Calculated properties

monoclinic ScAl3N4 [Cm] by r2SCAN meta-GGA → Sc-site bond length averaged over the 4 nearest neighbours 2.061 Å
trigonal HfSeS [P-3m1], (0001)-plane biaxial strain: +3% by PET-MAD-S 1.6+D3(BJ) (machine-learned potential) (remark: without LO-TO splitting) → maximum zone-center phonon frequency (no LO-TO splitting) 304 cm⁻¹
cubic TaMnCoAl [F-43m] by GGA-PBE → arithmetic mean of the Voigt and Reuss shear moduli 123.0 GPa, E_VRH 309.1 GPa, c11 374.5 GPa, c12 129.7 GPa, c44 123.5 GPa
trigonal CdHgS2 [P3m1], +2.4% (10-10) biaxial strain, out-of-plane dimension fixed by GGA-PBEsol → E_strain 10.76 meV/atom, mean in-plane stress (negative in compression) 2.896 GPa
cubic Sn5Ge3 [P-43m], (001)-plane biaxial strain: -1.2% by GGA-PBE → theoretical band gap Eg 0.00 eV
Zr2CSi [Pmmn] by PET-OMat-S (machine-learned potential) (remark: without LO-TO splitting) → maximum zone-center phonon frequency (no LO-TO splitting) 554 cm⁻¹
rhombohedral MgNi4S6 [R-3], uniaxially strained by -1.5% along [0001] by WC → electronic density of states near the Fermi level (within about 0.4 eV) 0.601 states/eV per atom
monoclinic WHf2MoS5Se3 [Pm] by rev-vdW-DF2 → theoretical band gap Eg 0.00 eV
Ni2Cu3Al5 [P4/mmm], +4.5% shear strain between [001] and [100] by DFT-LDA → theoretical band gap Eg 0.00 eV
Ge2SSe, sheet, in-plane strain: -1%, biaxial by GGA-PBEsol → directionally averaged hole effective mass (harmonic mean) 0.140 mₑ, E_strain 1.979 meV/atom, mean in-plane stress (σxx + σyy)/2 (negative in compression) -0.755 N/m
hexagonal Na2MgPb [P63/mmc] by GGA-PBEsol → volume per atom 28.2 Å3/atom [expt.: volume 28.75 Å³/atom (293 K, diffraction)]
orthorhombic InGaAlP3 [Imm2], +3% (001) biaxial strain, out-of-plane dimension fixed by GGA-PBE → electron effective mass m* 0.09 mₑ
orthorhombic silica [Ima2], +1.6% (001) biaxial strain, out-of-plane dimension fixed by WC (remark: doubtful) → directionally averaged hole effective mass (harmonic mean) 5.183 mₑ
Cs2CuScCl6 [P-3m1], -1.5% biaxial strain in the (11-20) plane by GGA-PBEsol → volume per atom 26.3 Å3/atom
trigonal Ga4Te2SeS [P3m1] by MACE-MPA-0+D3(BJ) (machine-learned potential) → enthalpy of formation -0.45 eV per atom
Al4NPAs2 [R3m] by GFN1-xTB (tight binding) → c44 21.71 GPa
monoclinic GeSi2O6 [C2], +3% uniaxial deformation along [100], cell otherwise fixed by GGA-PBE → mean distance to the closest neighbouring atom 1.646 Å, shortest bond length from Ge to its first coordination sphere 1.757 Å, largest Ge–ligand distance in the first coordination shell 1.758 Å
orthorhombic mercury thiogallate [Ama2], (001)-plane biaxial strain: -1.2% by GGA-PBEsol → E_strain 1.037 meV/atom, mean in-plane stress (negative in compression) -0.537 GPa
C40 TaSi2 [P6422], +1.5% uniaxial strain along [1-100] by GGA-PBEsol → electronic density of states near the Fermi level (within about 0.2 eV) 0.359 states/eV per atom, E_strain 3.464 meV/atom, σ (uniaxial, tension positive) 5.118 GPa
Sn2SeTe3 [P3m1] by r2SCAN meta-GGA → electronic density of states near the Fermi level (within about 0.2 eV) 0.500 states/eV per atom
orthorhombic NbW [Cmmm] by GGA-PBE → mass per unit volume 13.56 g/cm³, mean distance to the closest neighbouring atom 2.797 Å, lattice parameter along the a axis 3.238 Å, unit-cell edge length b 4.562 Å, c lattice constant 4.588 Å, Nb-site bond length averaged over the 8 nearest neighbours 2.803 Å
trigonal WSSe [P-3m1] by DFT-LDA → theoretical band gap Eg 0.65 eV [expt.: WSSe (P3m1): optical gap 1.9 eV (film, 1 layer, 0 K, photoluminescence)]
monoclinic Sn4Ge4Se7Te [Pm] by rVV10 → directionally averaged hole effective mass (harmonic mean) 0.467 mₑ
trigonal Ga4TeSe2S [P3m1] by PBE+D3 → enthalpy of formation -0.58 eV per atom